Calculated properties

FePI (Pmn21) (+2% uniaxial strain along [010]) was studied in GW (G₀W₀@PBE), where its calculated electronic band gap equals 0.6 eV.
Ge3In2O6 (I4/mmm) was studied in DFT (PBEsol), where its minimum optical phonon frequency ω_min at the Γ point (imaginary modes negative) equals -184.0 cm⁻¹.
Within r2SCAN meta-GGA, ZrN (zirconium nitride) (P6_3/mmc) (+3% biaxial strain in the (0001) plane) (remark: doubtful) is found to have an average electron speed at the Fermi level of 4.581 10⁵ m/s.
GaS (gallium(II) sulfide) (P-6m2) (on the lattice of GaSe) was studied in PBE+D3(BJ), where its minimum optical phonon frequency ω_min at the Γ point (imaginary modes negative) equals 14.40 cm⁻¹.
K4ClBr3 (Cmmm) was studied in DFT (PBE), where its ΔHf equals -1.8 eV per atom.
Within MACE-MPA-0 (machine-learned potential), VNbO4 (I-4m2) (+0.5% biaxial strain in the (001) plane) is found to have a volume per atom of 13 A^3/atom.
Within DFT (PBE), SnCu2Ag (Pm) (+1.2% uniaxial strain along [001]) is found to have a N(E) within ~0.2 eV of EF of 0.257 states/eV per atom and a uniaxial tensile stress (negative in compression) of 0.485 GPa.
Al2Y3InN6 (P3m1) was studied in HSE06@PBE, where its calculated lowest direct band-gap energy E_dir equals 2.398 eV.
Ba2CaWO6 (I4/m) (+2.4% biaxial strain in the (110) plane) was studied in DFT (PBEsol) (remark: doubtful), where its hole conductivity effective mass (directional harmonic mean) equals 4.715 m_0.
Within PBE0@PBE, AlIn3P4 (Pmm2) is found to have a calculated electronic band gap of 2.6 eV. Experimentally, AlIn3P4 (alloy, P63mc) has a band gap of 2.05 eV (nanostructure, 300 K, cathodoluminescence).
InScY6N8 (P2/m) (-0.5% biaxial strain in the (001) plane) was studied in DFT (PBE), where its volume per atom equals 14 A^3/atom.
Within GFN1-xTB (tight binding), zinc-blende gallium phosphide (F-43m) (+1.6% biaxial strain in the (001) plane) is found to have an energy difference ΔE with respect to the unstrained lattice of 3.671 meV per atom and an average in-plane normal stress (+ tensile, − compressive) of 1.610 GPa.
Within DFT (PBE), Sb3As (R-3m) (+1.5% biaxial strain in the (0001) plane) is found to have a volume per atom of 30 A^3/atom.
PtZrS4 (P2/m) was studied in DFT-LDA (remark: doubtful: it includes the strain energy of another functional's geometry), where its ΔHf equals -1.1 eV per atom.
SmS (samarium monosulfide) (Fm-3m) was studied in DFT (PBEsol), where its N(E) within ~0.2 eV of EF equals 4.018 states/eV per atom, its average electron speed at the Fermi level equals 0.528 10⁵ m/s, its spin polarisation near the Fermi level equals 95.68 % and its maximum local spin moment equals 5.465 μ_B.
Within PET-OMat-S (machine-learned potential), NbTaLi2O6 (R-3) is found to have a compression modulus of 139 GPa.